Simulation summary

At the r²SCAN+U level, SrFe2O4 [I422] shows a K_0 of 65 GPa. According to r2SCAN, ZrVGe [I4/mmm] has a K_0 of 132 GPa. At the r2SCAN level, tetragonal Hf₃₂Ga₁₆O [#121] (non-spin-polarized) shows an atomic volume of 19.3 Å3/atom. At the HSEsol level, tetragonal Cs₂PdI₂Cl₄ [#139] shows a computed minimum direct energy gap of 1.93 eV, a theoretical density of 4.40 g cm⁻³ and an energy relative to the most stable decomposition products of 3 meV per atom. At the r2SCAN level, orthorhombic Mg₂Ag₃Ga [#65] shows a theoretical density of 7.00 g cm⁻³, an energy relative to the most stable decomposition products of 23 meV per atom, a cohesive energy E_c of 2.61 eV/atom and a DOS(E_F) of 0.26 per eV per atom. According to r2SCAN, the (102) surface plane of tetragonal KPt₃Ga₄ [#123] has a surface energy γ of 0.71 J m⁻². At the r2SCAN level, monoclinic YZr₂VO₈ [#13] shows a net magnetization of 0.00 μB per atom. According to r2SCAN, Mn3FeCo4 [R-3m] has a theoretical density of 8.26 g cm⁻³, an energy relative to the most stable decomposition products of 51 meV per atom, a cohesive energy E_c of 4.31 eV/atom and a DOS(E_F) of 0.67 per eV per atom. At the r²SCAN+rVV10 level, tetragonal CuAlPo₂ [#122] shows a K_0 of 49 GPa. At the r2SCAN level, the (011) surface plane of orthorhombic Hf₂PtN [#63] shows a surface energy γ of 1.97 J m⁻². According to r2SCAN, monoclinic Rh₃Pt₄As₈P₆ [#14] has an atomic volume of 16.8 Å3/atom. At the r²SCAN+U level, the (101̄7) surface plane of rhombohedral NiHfO₃ [#148] shows a surface energy γ of 1.11 J m⁻². According to a learned potential, on a structure that the potential relaxed and DFT didn't, GdBi11TeS5O30 [P1] has a volume after relaxation with a machine-learning interatomic potential instead of DFT of 14.27 Å3/atom, an E_f (MLIP energy and geometry, not DFT-relaxed) of -1.402 eV/atom and a machine-learned force field energy above the hull of competing phases (MLFF-optimised geometry, not optimised by DFT) of 123 meV per atom. At the DD-RSH-CAM with spin-orbit coupling level, orthorhombic niobium(V) oxide [#55] shows a computed electronic band gap of 3.70 eV. In the lab, Nb2O5 (phase not stated) shows a band gap of 3.4 eV (approximate). According to HSEsol, triclinic Bi₈Ge₆O₂₃(O₂) [#1] has an atomic volume of 15.0 Å3/atom. According to HSE06, orthorhombic Sb₂TeSe₂ [#62] has a computed minimum direct energy gap of 1.10 eV and a computed band gap including spin-orbit coupling of 0.88 eV. According to r2SCAN, rhombohedral NaBa₃NbO₆ [#167] has a K_0 of 92 GPa. At the r²SCAN+rVV10 level, the (110) surface of L10 PdAg [P4/mmm] shows a work function φ of 4.85 eV. At the r²SCAN+U+rVV10 level, monoclinic copper(I) oxide [#12] shows an energy relative to the most stable decomposition products of 17 meV per atom. At the learned potential, on a structure that it relaxed and DFT didn't level, the (0001) surface plane of trigonal MgHf₆N₃S₆ [#162] (slab: large) shows an oxygen adsorption energy predicted by a machine-learning interatomic potential on a structure optimised by the potential rather than by DFT of 1.57 eV. At the HSE06 level, Li2MoO4 [Fd-3m] shows a computed minimum direct energy gap of 5.49 eV. At the a learned potential, on slabs that it relaxed and DFT didn't level, monoclinic AgRh₂Te₄ [#12] shows an area-weighted surface energy of the Wulff shape (MLIP-relaxed slabs, no DFT relaxation) of 0.71 J m⁻², a surface area share of the dominant form in the equilibrium morphology (slabs relaxed by ML potential, not DFT) of 22 %, an equilibrium morphology flatness from MLFF-optimised slabs without DFT re-optimisation of 1.45, an elongation of the equilibrium crystal shape from slabs relaxed with a machine-learned potential rather than DFT of 1.1 and an ECS sphericity from MLFF-relaxed slabs without DFT relaxation of 0.91. According to r2SCAN, monoclinic MnFe₄Co₆Si [#12] has a maximum local magnetic moment of 3.34 μ_B, a net magnetization of 2.13 T, an unsigned degree of spin polarisation at E_F of 64 % and a lowest energy among non-FM spin configurations, referenced to FM of 139 meV per magnetic atom. At the HSE06 level, triclinic Ru₁₁TcO₄₇Br [#1] shows a computed band gap including spin-orbit coupling of 2.78 eV. At the r2SCAN level, trigonal TmLu₃Al₈ [#156] shows a formation energy from the elements of -0.54 eV/atom. At the HSE06, as a correction to r²SCAN+rVV10 level, the (101̄0) surface plane of hexagonal Rb₃Rh₂I₉ [#194] (against: TiO2) (remark: about 0.3 eV more on a face of like energy) shows a HSE06 ionization potential of 5.71 eV and a HSE06 electron affinity of 4.06 eV. At the r²SCAN+rVV10 level, monoclinic Sn₂RuTe₂ [#4] shows an atomic volume of 26.3 Å3/atom. At the r2SCAN level, monoclinic Pd₆AuAl [#12] shows a computed electronic band gap of 0.00 eV. At the r2SCAN level, the (113) surface plane of tetragonal V₃O [#136] shows a work function φ of 4.10 eV. According to r²SCAN+U, triclinic Fe₉O₁₀ [#2] has a computed electronic band gap of 0.34 eV. According to r2SCAN, tetragonal Mg₂PN₃ [#136] has an atomic volume of 11.4 Å3/atom. In experiments on Mg2PN3 (Cmc21), the volume is 10.87 Å³/atom (diffraction). According to HSE06, orthorhombic Be₂In₃Al₂Si₂N₉ [#33] has a computed minimum direct energy gap of 3.84 eV and a computed band gap including spin-orbit coupling of 3.73 eV.